Simulation summary

Crystal	Symmetry	System	measured	Method	Result
bracewellite (chromium oxyhydroxide)	-	-	density = 4.286 g/cm³ (bracewellite, X-ray density)	DFT (r2SCAN)	density 4.36 g/cm³; energy above competing phases -18 meV/atom; cohesive energy 4.81 eV/atom
HSi$_{2}$O$_{3}$Cl	R3	-	-	optB86b-vdW	theoretical band gap 6.2 eV
Mg$_{2}$CdP$_{2}$	P$\bar{3}$m1	-	-	DFT (r2SCAN)	volume 20 Å³ per atom
V3Mn3B2C	P-62m	-	-	DFT (PBE)	volume 9 Å³ per atom
LiSrScF$_{6}$	P312	-	-	DFT (r2SCAN)	volume 14 Å³ per atom
topaz (Al$_{2}$SiO$_{4}$F$_{2}$)	-	-	volume = 9.57 Å³/atom (298 K, diffraction)	DFT (r2SCAN)	volume 10 Å³ per atom
CrB-type scandium monosilicide	-	-	band gap = 0 eV (metallic, no gap)	DFT (r2SCAN)	theoretical band gap 0.0 eV
Ag$_{2}$NiBr$_{6}$	R$\bar{3}$	-	-	r2SCAN+rVV10	volume 26 Å³ per atom
PtAu$_{3}$	R$\bar{3}$m	-	-	r2SCAN+rVV10	formation energy 0.0 eV per atom
BaFeO$_{3}$	C2/m	-	BaFeO3 (perovskite type): density = 6.303 g/cm³ (X-ray cell volume)	r2SCAN+U	density 5.91 g/cm³; energy above competing phases 84 meV/atom
HTB-iron(III) fluoride	Cmcm	-	FeF3 (R-3c): volume = 12.98 Å³/atom (diffraction)	r2SCAN+U	volume 15 Å³ per atom
PbPdF$_{6}$	R$\bar{3}$	-	-	r2SCAN+rVV10	net magnetic moment 0.0 μB per atom
beta-sodium borohydride	P4$_{2}$/nmc	-	NaBH4 (Fm-3m): density = 1074 kg/m³ (298 K)	r2SCAN+rVV10	density 1.20 g/cm³; energy above competing phases -85 meV/atom; cohesive energy 3.19 eV/atom
Y$_{2}$RuGa$_{6}$	Fm$\bar{3}$m	-	-	rev-vdW-DF2	formation energy -0.6 eV per atom
LuYCl6	C2	-	-	hybrid DFT (HSE06)	theoretical band gap 6.0 eV
U$_{2}$IrC$_{2}$	I4/mmm	-	-	DFT (r2SCAN)	net magnetic moment 0.5 μB per atom
ZnMnSn$_{2}$O$_{6}$	R3	-	-	r2SCAN+U	net magnetic moment 0.0 μB per atom
AlSeCl7	R3m	-	AlSeCl7 (P1): volume = 28.02 Å³/atom (diffraction)	r2SCAN+rVV10	volume 30 Å³ per atom
CsK4F5	I4/mmm	-	-	DFT (r2SCAN)	volume 21 Å³ per atom
sodium hexachlorozirconate	P321	-	-	diffusion Monte Carlo on cohesion (with LDA's fixed nodes, against r2SCAN)	correction by diffusion Monte Carlo to the cohesive energy 0.10 eV per atom
TaReB	P$\bar{6}$2m	-	-	DFT (PBE)	volume 13 Å³ per atom
Cs$_{2}$Ag$_{3}$InSe$_{4}$	P4$_{2}$/nnm	-	-	r2SCAN+rVV10	bulk modulus 29 GPa
NiZr$_{2}$S$_{4}$	Cm	-	-	r2SCAN+rVV10	formation energy -1.6 eV per atom
Mg$_{2}$PdP	F$\bar{4}$3m	-	-	DFT (r2SCAN)	formation energy -0.2 eV per atom
CsFeTiO$_{4}$	Cc	-	-	DFT (r2SCAN)	formation energy -2.5 eV per atom
LuCuS2	P3m1	-	-	HSEsol	net magnetic moment 0.0 μB per atom
Ca3Cu2O4Cl2	I4/mmm	-	-	r2SCAN+rVV10	density 4.09 g/cm³; energy above competing phases -6 meV/atom; cohesive energy 4.92 eV/atom
cesium perbromate	I4$_{1}$/amd	-	-	DD-r2SCANH with spin-orbit coupling	excess of the least direct gap over the band gap by DD-r2SCANH 0.00 eV
NaCrO3	C2/c	-	-	DFT (PBE)	volume 14 Å³ per atom
Sc$_{3}$Pt$_{3}$Be$_{2}$	P6$_{3}$/mcm	-	-	a learned potential, which relaxed it where DFT didn't	volume, as a learned potential alone relaxes it 15.88 Å³ per atom; formation energy, as a learned potential alone relaxes it -0.780 eV per atom; energy above rivals, as a learned potential alone relaxes it 221 meV per atom
NiAlF$_{6}$	P$\bar{1}$	-	-	r2SCAN+U	largest atomic moment 0.96 μB; magnetisation 0.14 T
α-boron oxide	P3$_{1}$21	temperature: 1200	-	PET-MAD corrected by r2SCAN	mean linear thermal expansion from 300 K to 1200 K in dynamics under a potential corrected by DFT 24.5 10⁻⁶/K; largest less least expansion among the cell's axes, from 300 K to 1200 K, in dynamics under a potential corrected by DFT 54.0 10⁻⁶/K; size of the mean linear thermal expansion from 300 to 1200 K 24.5 10⁻⁶/K